compound	symmetry	functional	result	measured
kurgantaite (SrCaB5O9Cl·H2O)	-	r²SCAN	frequency of the most intense Raman mode 3490 cm-1; % of total integrated Raman intensity in the dominant peak 20; absolute Raman scattering efficiency of the strongest line 21 ×10⁻⁹ per cm per sr; spectrally integrated Raman efficiency (all bands) 110 ×10⁻⁹ per cm per sr; average electronic permittivity ε_el 2.76	-
SbSeS5	P1, triclinic	r2SCAN+rVV10 and r2SCAN	frequency of the most intense Raman mode 286 cm-1; % of total integrated Raman intensity in the dominant peak 11; absolute Raman scattering efficiency of the strongest line 2400 ×10⁻⁹ per cm per sr; spectrally integrated Raman efficiency (all bands) 21000 ×10⁻⁹ per cm per sr; average electronic permittivity ε_el 5.77	-
Cd4Al6O12S	I-43m	r²SCAN	frequency of the most intense Raman mode 121 cm-1; % of total integrated Raman intensity in the dominant peak 37; absolute Raman scattering efficiency of the strongest line 25 ×10⁻⁹ per cm per sr; spectrally integrated Raman efficiency (all bands) 69 ×10⁻⁹ per cm per sr; average electronic permittivity ε_el 3.07	-
Sr2ZnAsP	Cmc2_1, orthorhombic	r2SCAN+rVV10 and r2SCAN	frequency of the most intense Raman mode 105 cm-1; % of total integrated Raman intensity in the dominant peak 21; absolute Raman scattering efficiency of the strongest line 860 ×10⁻⁹ per cm per sr; spectrally integrated Raman efficiency (all bands) 4200 ×10⁻⁹ per cm per sr; average electronic permittivity ε_el 8.70	-
Bi6ZrO8(PO4)2	C2	r²SCAN	frequency of the most intense Raman mode 204 cm-1; % of total integrated Raman intensity in the dominant peak 9; absolute Raman scattering efficiency of the strongest line 120 ×10⁻⁹ per cm per sr; spectrally integrated Raman efficiency (all bands) 1300 ×10⁻⁹ per cm per sr; average electronic permittivity ε_el 4.68	-
cesium tetraperoxotantalate	I-42m, tetragonal	r²SCAN	frequency of the most intense Raman mode 898 cm-1; % of total integrated Raman intensity in the dominant peak 22; absolute Raman scattering efficiency of the strongest line 53 ×10⁻⁹ per cm per sr; spectrally integrated Raman efficiency (all bands) 240 ×10⁻⁹ per cm per sr; average electronic permittivity ε_el 2.76	-
BaGaAsO	P6_3mc, hexagonal	r²SCAN	frequency of the most intense Raman mode 209 cm-1; % of total integrated Raman intensity in the dominant peak 81; absolute Raman scattering efficiency of the strongest line 3200 ×10⁻⁹ per cm per sr; spectrally integrated Raman efficiency (all bands) 3900 ×10⁻⁹ per cm per sr; average electronic permittivity ε_el 7.68	-
SrWON2	Pca2_1, orthorhombic	r²SCAN	frequency of the most intense Raman mode 271 cm-1; % of total integrated Raman intensity in the dominant peak 33; absolute Raman scattering efficiency of the strongest line 26000 ×10⁻⁹ per cm per sr; spectrally integrated Raman efficiency (all bands) 78000 ×10⁻⁹ per cm per sr; average electronic permittivity ε_el 7.63	-
chalcopyrite BeSiAs2	I-42d, tetragonal	r²SCAN	frequency of the most intense Raman mode 518 cm-1; % of total integrated Raman intensity in the dominant peak 28; absolute Raman scattering efficiency of the strongest line 2200 ×10⁻⁹ per cm per sr; spectrally integrated Raman efficiency (all bands) 7800 ×10⁻⁹ per cm per sr; average electronic permittivity ε_el 9.64	-
lithium oxide	Pnma, orthorhombic	r²SCAN	frequency of the most intense Raman mode 405 cm-1; % of total integrated Raman intensity in the dominant peak 15; absolute Raman scattering efficiency of the strongest line 7.2 ×10⁻⁹ per cm per sr; spectrally integrated Raman efficiency (all bands) 50 ×10⁻⁹ per cm per sr; average electronic permittivity ε_el 2.87	Li2O (Fm-3m): electronic permittivity = 2.68 (infrared reflectivity)
beta-tin tetraborate	-	r²SCAN	frequency of the most intense Raman mode 135 cm-1; % of total integrated Raman intensity in the dominant peak 31; absolute Raman scattering efficiency of the strongest line 85 ×10⁻⁹ per cm per sr; spectrally integrated Raman efficiency (all bands) 270 ×10⁻⁹ per cm per sr; average electronic permittivity ε_el 3.75	-
CaAg2SiTe4	I-42m, tetragonal	r2SCAN+rVV10 and r2SCAN	frequency of the most intense Raman mode 157 cm-1; % of total integrated Raman intensity in the dominant peak 47; absolute Raman scattering efficiency of the strongest line 3700 ×10⁻⁹ per cm per sr; spectrally integrated Raman efficiency (all bands) 7900 ×10⁻⁹ per cm per sr; average electronic permittivity ε_el 7.46	-
Ca4Mg3H14	P-62m	r²SCAN	frequency of the most intense Raman mode 1269 cm-1; % of total integrated Raman intensity in the dominant peak 53; absolute Raman scattering efficiency of the strongest line 150 ×10⁻⁹ per cm per sr; spectrally integrated Raman efficiency (all bands) 280 ×10⁻⁹ per cm per sr; average electronic permittivity ε_el 4.02	-
Ca4NiO6	R-3c, rhombohedral	r2SCAN+U and r2SCAN	frequency of the most intense Raman mode 579 cm-1; % of total integrated Raman intensity in the dominant peak 38; absolute Raman scattering efficiency of the strongest line 2100 ×10⁻⁹ per cm per sr; spectrally integrated Raman efficiency (all bands) 5500 ×10⁻⁹ per cm per sr; average electronic permittivity ε_el 4.96	-
LaGaOS2	Pbcm, orthorhombic	r²SCAN	frequency of the most intense Raman mode 353 cm-1; % of total integrated Raman intensity in the dominant peak 16; absolute Raman scattering efficiency of the strongest line 280 ×10⁻⁹ per cm per sr; spectrally integrated Raman efficiency (all bands) 1700 ×10⁻⁹ per cm per sr; average electronic permittivity ε_el 6.25	-
scheelite-type yttrium orthovanadate	-	r²SCAN	frequency of the most intense Raman mode 847 cm-1; % of total integrated Raman intensity in the dominant peak 36; absolute Raman scattering efficiency of the strongest line 590 ×10⁻⁹ per cm per sr; spectrally integrated Raman efficiency (all bands) 1600 ×10⁻⁹ per cm per sr; average electronic permittivity ε_el 4.60	-
Ca4Ta6O19	I23, cubic	r²SCAN	frequency of the most intense Raman mode 649 cm-1; % of total integrated Raman intensity in the dominant peak 26; absolute Raman scattering efficiency of the strongest line 160 ×10⁻⁹ per cm per sr; spectrally integrated Raman efficiency (all bands) 640 ×10⁻⁹ per cm per sr; average electronic permittivity ε_el 4.09	-
Ca3Ga3SbSi2O14	P321, trigonal	r²SCAN	frequency of the most intense Raman mode 580 cm-1; % of total integrated Raman intensity in the dominant peak 33; absolute Raman scattering efficiency of the strongest line 58 ×10⁻⁹ per cm per sr; spectrally integrated Raman efficiency (all bands) 180 ×10⁻⁹ per cm per sr; average electronic permittivity ε_el 3.14	-
Ca3ZnO4	Pmn21	r²SCAN	frequency of the most intense Raman mode 385 cm-1; % of total integrated Raman intensity in the dominant peak 16; absolute Raman scattering efficiency of the strongest line 23 ×10⁻⁹ per cm per sr; spectrally integrated Raman efficiency (all bands) 150 ×10⁻⁹ per cm per sr; average electronic permittivity ε_el 3.37	-
Heusler Cu2ZrAl	-	r²SCAN	frequency of the most intense Raman mode 136 cm-1	-
BaAl(BO3)F2	P-62c	r²SCAN	frequency of the most intense Raman mode 471 cm-1; % of total integrated Raman intensity in the dominant peak 34; absolute Raman scattering efficiency of the strongest line 21 ×10⁻⁹ per cm per sr; spectrally integrated Raman efficiency (all bands) 60 ×10⁻⁹ per cm per sr; average electronic permittivity ε_el 2.67	-
LiC3O3N3H3Cl	R3m	r2SCAN+rVV10 and r2SCAN	frequency of the most intense Raman mode 117 cm-1; % of total integrated Raman intensity in the dominant peak 31; absolute Raman scattering efficiency of the strongest line 150 ×10⁻⁹ per cm per sr; spectrally integrated Raman efficiency (all bands) 490 ×10⁻⁹ per cm per sr; average electronic permittivity ε_el 2.57	-
BiCu2AlSe4	I-42m, tetragonal	r2SCAN+rVV10 and r2SCAN	frequency of the most intense Raman mode 170 cm-1; % of total integrated Raman intensity in the dominant peak 36; absolute Raman scattering efficiency of the strongest line 9200 ×10⁻⁹ per cm per sr; spectrally integrated Raman efficiency (all bands) 25000 ×10⁻⁹ per cm per sr; average electronic permittivity ε_el 9.73	-
spinel MgRh2O4	Fd-3m, cubic	r²SCAN	frequency of the most intense Raman mode 473 cm-1; % of total integrated Raman intensity in the dominant peak 45; absolute Raman scattering efficiency of the strongest line 650 ×10⁻⁹ per cm per sr; spectrally integrated Raman efficiency (all bands) 1500 ×10⁻⁹ per cm per sr; average electronic permittivity ε_el 6.06	-
CaB4O7	Pmn21	r²SCAN	frequency of the most intense Raman mode 645 cm-1; % of total integrated Raman intensity in the dominant peak 11; absolute Raman scattering efficiency of the strongest line 4.7 ×10⁻⁹ per cm per sr; spectrally integrated Raman efficiency (all bands) 42 ×10⁻⁹ per cm per sr; average electronic permittivity ε_el 3.02	-
GaAl2(PO4)3	C2, monoclinic	r²SCAN	frequency of the most intense Raman mode 225 cm-1; % of total integrated Raman intensity in the dominant peak 17; absolute Raman scattering efficiency of the strongest line 19 ×10⁻⁹ per cm per sr; spectrally integrated Raman efficiency (all bands) 110 ×10⁻⁹ per cm per sr; average electronic permittivity ε_el 2.41	-
ScHfTaO6	P4_2nm, tetragonal	r²SCAN	frequency of the most intense Raman mode 628 cm-1; % of total integrated Raman intensity in the dominant peak 32; absolute Raman scattering efficiency of the strongest line 170 ×10⁻⁹ per cm per sr; spectrally integrated Raman efficiency (all bands) 530 ×10⁻⁹ per cm per sr; average electronic permittivity ε_el 4.67	-
Y2Si(PO4)2(P2O7)	P2_12_12, orthorhombic	r²SCAN	frequency of the most intense Raman mode 644 cm-1; % of total integrated Raman intensity in the dominant peak 10; absolute Raman scattering efficiency of the strongest line 15 ×10⁻⁹ per cm per sr; spectrally integrated Raman efficiency (all bands) 150 ×10⁻⁹ per cm per sr; average electronic permittivity ε_el 2.51	-
AgInGeSe4	I-4, tetragonal	r2SCAN+rVV10 and r2SCAN	frequency of the most intense Raman mode 170 cm-1; % of total integrated Raman intensity in the dominant peak 54; absolute Raman scattering efficiency of the strongest line 5800 ×10⁻⁹ per cm per sr; spectrally integrated Raman efficiency (all bands) 11000 ×10⁻⁹ per cm per sr; average electronic permittivity ε_el 7.09	-
sanbornite (barium disilicate)	-	r²SCAN	frequency of the most intense Raman mode 532 cm-1; % of total integrated Raman intensity in the dominant peak 21; absolute Raman scattering efficiency of the strongest line 29 ×10⁻⁹ per cm per sr; spectrally integrated Raman efficiency (all bands) 130 ×10⁻⁹ per cm per sr; average electronic permittivity ε_el 2.63	-
Mg2InNbO6	R3, rhombohedral	r²SCAN	frequency of the most intense Raman mode 282 cm-1; % of total integrated Raman intensity in the dominant peak 13; absolute Raman scattering efficiency of the strongest line 70 ×10⁻⁹ per cm per sr; spectrally integrated Raman efficiency (all bands) 550 ×10⁻⁹ per cm per sr; average electronic permittivity ε_el 4.18	-
Sn2OF2	C2/m, monoclinic	r2SCAN+rVV10 and r2SCAN	frequency of the most intense Raman mode 208 cm-1; % of total integrated Raman intensity in the dominant peak 22; absolute Raman scattering efficiency of the strongest line 490 ×10⁻⁹ per cm per sr; spectrally integrated Raman efficiency (all bands) 2200 ×10⁻⁹ per cm per sr; average electronic permittivity ε_el 4.52	-